DFT results

compound	symmetry	system	method	remark	result	observed
KBiSn2O6	Amm2, orthorhombic	under uniaxial strain of +1% in the [010] direction	SevenNet-0+D3(BJ) (machine-learned potential)	-	V/N 14 Å³/atom	-
SnSi3CGe3	Amm2, orthorhombic	under uniaxial strain of -1% in the [010] direction	SCAN	-	density of states N(E) averaged over approximately E_F ± 0.2 eV 0.224 states/eV per atom	-
Sn2C3Si3	R3m, rhombohedral	-	PBE	-	V/N 17 Å³/atom	-
Ni2CuSn	Ama2, orthorhombic	(001) biaxial strain, ε = -1.2%	PBEsol	-	lattice constant a 4.189 Å; lattice parameter b 9.105 Å; unit cell dimension c 5.320 Å; ρ 9.809 g/cm^3; average nearest-neighbor distance 2.528 Å; shortest Cu–X distance (X in the first shell) 2.499 Å	-
SrPbTi2O6	Pmm2	-	PBE	-	largest Ti–ligand distance in the first coordination shell 2.031 Å	-
vacancy-ordered double perovskite rubidium hexabromostannate	-	-	LDA	-	calculated direct gap E_g,dir 0.977 eV	-
HfWS3Se	P3m1, trigonal	in the unit cell of ReWS3Se	PBE+D3(BJ)	-	average nearest-neighbor distance 2.462 Å; average distance from the Hf site to its 6 nearest neighbors 2.480 Å	-
MnFe2Ni2	P4/mmm, tetragonal	under uniaxial strain of -0.75% in the [001] direction	PBE	doubtful	mean ε_trans 0.385 %	-
Zr5AsPTe4	R3m, rhombohedral	(0001) biaxial strain, ε = -1%	optB88-vdW	-	density of states N(E) averaged over approximately E_F ± 0.4 eV 0.314 states/eV per atom	-
MgPbSSe	P3m1, trigonal	-	PBEsol	-	lattice constant a 4.270 Å; unit cell dimension c 7.605 Å; ρ 4.735 g/cm^3; average nearest-neighbor distance 2.575 Å	-
BaNiO3-type barium titanium sulfide	-	under uniaxial strain of -1% in the [1-100] direction	SevenNet-0+D3(BJ) (machine-learned potential)	-	energy relative to the unstrained structure 0.431 meV/atom; uniaxial stress (tension positive) -0.627 GPa	-
CoNbO2F2	C2/c	-	PBE+U	-	lattice constant a 11.29 Å; lattice parameter b 5.497 Å; unit cell dimension c 5.741 Å; lattice angle β of the conventional cell 118.1 °	-
zinc-blende SiGe	F-43m	-	PBEsol	-	heat of formation 0.0 eV per atom	-
TiZrO4	Cmmm	on the lattice of HfZrO4	PBEsol	without LO-TO splitting	maximum zone-center phonon frequency (no LO-TO splitting) 693 1/cm	unstrained TiZrO4 (alloy, Pbcn): highest zone-centre phonon 799 cm⁻¹ (Raman spectroscopy)
Cd3BN3	P4/mmm, tetragonal	-	PBEsol	-	V/N 13 Å³/atom	-
Cd2ZnTe3	I-4m2	-1% uniaxial strain along [001]	PBEsol	-	average electron effective mass 0.06 m₀	-
InGaAlSb3	Imm2	+4.5% shear strain between [010] and [100]	PBE	without LO-TO splitting	maximum zone-center phonon frequency (no LO-TO splitting) 308 1/cm	-
PbHfN2	P3m1	-	PET-MAD-S 1.6+D3(BJ) (machine-learned potential)	-	V/N 19 Å³/atom	-
BST50	Cm, monoclinic	(001) biaxial strain, ε = -1%	rigid-ion Morse (force field)	doubtful	softest optical mode frequency at q = 0 (negative if unstable) 119.5 1/cm	-
AgCrZrS4	P2/m, monoclinic	-	PBE	-	ρ 4.354 g/cm^3; average nearest-neighbor distance 2.492 Å; lattice constant a 6.126 Å; lattice parameter b 3.609 Å; unit cell dimension c 6.547 Å; lattice angle β of the conventional cell 92.01 °	-
RuNiCl6	-	sheet	RPBE	-	EA 5.7 eV	-
SiSn	P3m1, trigonal	-	PBE	without LO-TO splitting	maximum zone-center phonon frequency (no LO-TO splitting) 435 1/cm	-
Mo4Se7Te	Pm	+3% biaxial strain in the (001) plane	PBE+SOC	-	calculated direct gap E_g,dir 0.861 eV	-
Pt2Pd2GeSi3	Pm, monoclinic	(001) biaxial strain, ε = -3%	LDA	doubtful	energy relative to the unstrained structure 21.55 meV/atom	-